{"formula": "LaZrCo2SiGe", "sg": "P2/m", "case": "1 + 1 superlattice", "xc": "PBEsol", "formation energy [eV per atom]": -0.72}
{"formula": "Ti3ScP2", "sg": "No. 107", "xc": "LDA", "remark": "doubtful: it includes the strain energy of another functional's geometry", "formation energy [eV per atom]": -1.19}
{"formula": "ordered Ba0.5Sr0.5Cu3Si", "sg": "No. 11", "case": "superlattice, 2/2 stacking", "xc": "SevenNet-0 (machine-learned potential)", "formation energy [eV per atom]": -0.23}
{"formula": "Sn2Au", "sg": "No. 225", "observed": "Sn2Au (ε, Pbca): formation enthalpy = -42.43 kJ/mol (273 K)", "xc": "vdW-DF3-opt2", "formation energy [eV per atom]": -0.11}
{"formula": "BiCuCa", "sg": "No. 216", "xc": "PBEsol", "formation energy [eV per atom]": -0.49}
{"formula": "Ag2Cs3I", "sg": "No. 123", "xc": "MACE-MPA-0 (machine-learned potential)", "formation energy [eV per atom]": -0.51}
{"formula": "PtPdYb2Sb2", "sg": "No. 31", "case": "superlattice, 2/2 stacking", "xc": "PBEsol", "formation energy [eV per atom]": -0.94}
{"formula": "RuNb5Ge2", "sg": "No. 115", "xc": "r2SCAN", "formation energy [eV per atom]": -0.42}
{"formula": "NbVReMoB4", "sg": "Amm2", "case": "2 + 2 superlattice", "xc": "PBEsol", "formation energy [eV per atom]": -0.64}
{"formula": "Pt4Ti", "sg": "No. 166", "xc": "r2SCAN", "formation energy [eV per atom]": -0.38}
{"formula": "ordered Cs0.5Na0.5ZnAs", "sg": "No. 99", "xc": "r2SCAN", "formation energy [eV per atom]": -0.52}
{"formula": "Zr2ScLaP4", "sg": "No. 10", "case": "superlattice, 1/1 stacking", "xc": "PET-OMat-S (machine-learned potential)", "formation energy [eV per atom]": -1.42}
{"formula": "NbNi3", "sg": "P63/mmc", "observed": "NbNi3 (Pmmn): formation enthalpy = -130 kJ/mol (give or take 0.049, by calorimetry)", "xc": "r²SCAN+rVV10", "remark": "doubtful: it includes the strain energy of another functional's geometry", "formation energy [eV per atom]": -0.24}
{"formula": "vanadium diselenide (VSe2)", "sg": "No. 160", "xc": "optB88-vdW", "remark": "doubtful: it includes the strain energy of another functional's geometry", "formation energy [eV per atom]": -0.73}
{"formula": "InAl2PSb2", "sg": "Imm2", "xc": "HSE06", "remark": "doubtful: it includes the strain energy of another functional's geometry", "formation energy [eV per atom]": -0.35}
{"formula": "D03 GaFe3", "sg": "No. 225", "xc": "WC", "formation energy [eV per atom]": -0.11}
{"formula": "Ge2SnPbC2", "sg": "No. 44", "case": "superlattice, 1/1 stacking", "xc": "MS-B86bl", "remark": "doubtful: it includes the strain energy of another functional's geometry", "formation energy [eV per atom]": 0.82}
{"formula": "D022 niobium trialuminide", "xc": "PBEsol", "formation energy [eV per atom]": -0.43}
{"formula": "Sn2Pb2SSeTe2", "sg": "R3m", "case": "2 + 2 superlattice", "xc": "PBEsol", "formation energy [eV per atom]": -0.40}
{"formula": "CuSF", "sg": "No. 12", "xc": "rVV10", "formation energy [eV per atom]": -0.84}
{"formula": "BaCsSb", "sg": "No. 129", "xc": "HSE06", "formation energy [eV per atom]": -0.89}
{"formula": "GaHg3Sr4", "sg": "No. 25", "xc": "r²SCAN+D3(BJ)-ATM", "formation energy [eV per atom]": -0.52}
{"formula": "NaSrZnBi", "sg": "F-43m", "xc": "RPA@r²SCAN", "formation energy [eV per atom]": -0.51}
{"formula": "ordered CdS0.25Se0.25Te0.5", "sg": "No. 82", "xc": "r2SCAN", "formation energy [eV per atom]": -0.65}